## cubic Sb3Y (Pm-3m)
r2SCAN, from the optical spectrum results
plasma frequency of the conduction electrons: 7.64 eV

## triclinic C7PSr2 (P-1), wavelength: 633, thickness: 10
r2SCAN, from the optical spectrum results
plasma frequency of the conduction electrons: 3.60 eV

## cubic Al5Cu3 (F-43m)
r2SCAN, from the optical spectrum results
plasma frequency of the conduction electrons: 6.95 eV

## tetragonal AlInPt (P4/mmm)
r2SCAN, from the optical spectrum results
plasma frequency of the conduction electrons: 6.95 eV

## monoclinic Nb2Se (C2/m)
r2SCAN, from the optical spectrum results
plasma frequency of the conduction electrons: 2.45 eV

## potarite (HgPd) (P4/mmm)
r2SCAN, from the optical spectrum results
plasma frequency of the conduction electrons: 6.70 eV

## TaNbW (I4mm)
r2SCAN, from the optical spectrum results
plasma frequency of the conduction electrons: 7.17 eV

## hexagonal NbSe2 (P63/mmc), wavelength: 633, thickness: 200
r2SCAN, from the optical spectrum results
plasma frequency of the conduction electrons: 2.75 eV

## Li7Hg (Pm-3), wavelength: 555, thickness: 10
PBEsol, from the optical spectrum results
plasma frequency of the conduction electrons: 5.32 eV

## Li2PtTe (F-43m)
r2SCAN+rVV10, from the optical spectrum results
plasma frequency of the conduction electrons: 2.02 eV

## Ba2NbO4 (I4/mmm), wavelength: 633, thickness: 10
PBEsol, from the optical spectrum results
plasma frequency of the conduction electrons: 3.22 eV

## orthorhombic CaGaPd (Pnma)
r2SCAN, from the optical spectrum results
plasma frequency of the conduction electrons: 4.31 eV

## rhombohedral PtTe (R-3m)
r2SCAN+rVV10, from the optical spectrum results
plasma frequency of the conduction electrons: 6.24 eV

## covellite CuS (P63/mmc)
r2SCAN+rVV10, from the optical spectrum results
plasma frequency of the conduction electrons: 3.47 eV
measured: CuS (P63/mmc): plasma energy 4.5 eV (nanostructure, Drude fit)

## hexagonal AuRb (P63/mmc)
r2SCAN, from the optical spectrum results
plasma frequency of the conduction electrons: 3.73 eV

## tetragonal B2SiW5 (I4/mcm)
r2SCAN, from the optical spectrum results
plasma frequency of the conduction electrons: 5.19 eV

## ε1-Cu3Ge (Pmmn), wavelength: 633, thickness: 10
PBE, from the optical spectrum results
plasma frequency of the conduction electrons: 6.70 eV

## Sc3Hg3CN (P3m1)
r2SCAN+rVV10, from the optical spectrum results
plasma frequency of the conduction electrons: 3.95 eV

## tetragonal Lu2MgPd3 (P4/mmm), wavelength: 633, thickness: 10
PBEsol, from the optical spectrum results
plasma frequency of the conduction electrons: 5.97 eV

## rhombohedral Hg5O (R-3m)
r2SCAN+rVV10, from the optical spectrum results
plasma frequency of the conduction electrons: 4.78 eV

## monoclinic Cu3NiSi4Y4 (Pm)
r2SCAN, from the optical spectrum results
plasma frequency of the conduction electrons: 2.52 eV

## cubic GaRhTi (F-43m)
r2SCAN, from the optical spectrum results
plasma frequency of the conduction electrons: 3.90 eV

## full-Heusler GeLiPd2
r2SCAN, from the optical spectrum results
plasma frequency of the conduction electrons: 7.23 eV

## tetragonal InPd2Th2 (P4/mbm)
r2SCAN, from the optical spectrum results
plasma frequency of the conduction electrons: 3.57 eV